Simulation summary

Formula, Space group, Case, Method, Remark, Result, measured
BiGaGeTe4, I-4m2, -, PBE, -, density of states N(E) averaged over approximately EF ± 0.2 eV 0.561 states/eV per atom, -
C2HfSi, P3m1, (11-20) plane strained biaxially by -1.5%, PET-MAD-S 1.6 (machine-learned potential), -, E_strain 6.904 meV/atom; ⟨σ∥⟩ (tension positive) -5.675 GPa, -
rock-salt ZrN, Fm-3m, +2% biaxial strain in the (001) plane, PBE, -, wavenumber of the lowest-lying optical phonon at the Brillouin zone centre (negative if imaginary) 423.5 cm⁻¹, -
CoPd3, Pm-3m, at 4 GPa, WC, doubtful: it includes the strain energy of another functional's geometry, enthalpy relative to the P4/mmm phase -68.13 meV/atom, -
AlAsIn2Sb2, P3m1, (0001) plane strained biaxially by +2%, PBEsol, without LO-TO splitting, highest-frequency Γ mode without LO–TO splitting 306 cm⁻¹, -
Al2Ga2InSb5, Imm2, (100) plane strained biaxially by +2%, PBEsol, -, cell parameter a 4.347 Å; lattice constant b 4.489 Å; cell length c 31.66 Å; density 4.930 g/cc; nearest-neighbor distance averaged over all atoms 2.697 Å; min. Sb–1NN distance 2.670 Å, -
ZnCuSn2O6, Cm, -, MACE-MPA-0+D3(BJ) (machine-learned potential), doubtful: it relaxed to a cell whose proportions differ from the given one's by over 8%, wavenumber of the lowest-lying optical phonon at the Brillouin zone centre (negative if imaginary) 88.98 cm⁻¹, -
Mg2O6SnZr, P4/mmm, -, AM05, doubtful, hole eff. mass (directional harmonic avg.) 1.478 m_0, -
BaMgSeTe, R3m, -, revPBE+D3(BJ), -, formation energy -1.51 eV atom⁻¹, -
4H-CSi, -, input structure in space group P63mc, PBEsol, -, formation energy -0.27 eV atom⁻¹, formation enthalpy = -66.6 kJ/mol (4H)
Al2BiNi4Sb, Pm, -, LDA, -, cell volume per atom 14.4 A^3/atom, -
CuTi4AlSe8, F-43m, -, PET-OMat-S (machine-learned potential), -, wavenumber of the lowest-lying optical phonon at the Brillouin zone centre (negative if imaginary) 80.88 cm⁻¹, -
Co9S8, Fm-3m, -, LDA, -, density of states N(E) averaged over approximately EF ± 0.4 eV 0.378 states/eV per atom, -
HgMg5O6, P2/m, -, RPBE, -, calculated lowest direct bandgap 1.713 eV, -
ordered Hf0.75Zr0.25O2, P-1, "P-1 chemical order, 46% hetero-pairs", PBEsol, -, formation energy -3.66 eV atom⁻¹, -
Al2GaP3, Imm2, -, PBEsol, -, cell volume per atom 20.4 A^3/atom, -
CaO6PbTi2, Pmm2, -, r2SCAN, doubtful, conduction-band effective mass 1.04 m_0, -
NiPd3, C2/c, -, PBEsol, -, cell volume per atom 13.7 A^3/atom, -
ordered Sc0.5In0.5N, Pmmn, -, PW91, -, conduction-band effective mass 0.24 m_0, -
AlCl2P2Sb, P2/m, -, PBEsol, -, cell volume per atom 21.9 A^3/atom, -
Mo3ReTe8, Pmm2, -, rev-vdW-DF2, -, cell volume per atom 25.3 A^3/atom, -
Al2BN3, -, "sheet, +2% biaxial strain in its plane", PBE, -, IP 5.33 eV, -
Pb4Sb2O, I4/mmm, -, PBE, -, cell volume per atom 29.1 A^3/atom, -
InN2Tl, P3m1, -, PBEsol, -, formation energy 0.40 eV atom⁻¹, -
HfZrN2, P3m1, -, PBE, doubtful: it includes the strain energy of another functional's geometry, total-energy difference E − E(ordered P-3m1) -4.300 meV/atom, -
MgSe3Zn2, Imm2, +1.5% strain applied along the [001] axis, GLLB-SC, -, hole eff. mass (directional harmonic avg.) 0.381 m_0, -
ω-Ta, -, -, r2SCAN, -, cell volume per atom 18.4 A^3/atom, Ta (P-421m): volume = 18.41 Å³/atom (diffraction)
AgCoMnSn, F-43m, -, SevenNet-l3i5 (machine-learned potential), -, formation energy 0.14 eV atom⁻¹, -
ordered AlP0.25As0.75, Amm2, shear strain of +3.6% between the [001] and [010] directions, r²SCAN+rVV10, -, E_strain 5.375 meV/atom; shear stress 2.163 GPa, -
MoSe2Te2W, P3m1, shear strain of +2.25% between the [11-20] and [0001] directions, GLLB-SC, doubtful: the differences between the cells may be largely numerical noise or rounding, conduction-band effective mass 0.47 m_0, -
AlMn8NbTa2, P3m1, -, PBE, -, highest spin magnetic moment among all atomic sites 1.060 μ_B, -
O6Si2Sn, C2, (100) plane strained biaxially by +2.4%, HSE06@PBE, -, calculated lowest direct bandgap 5.381 eV, -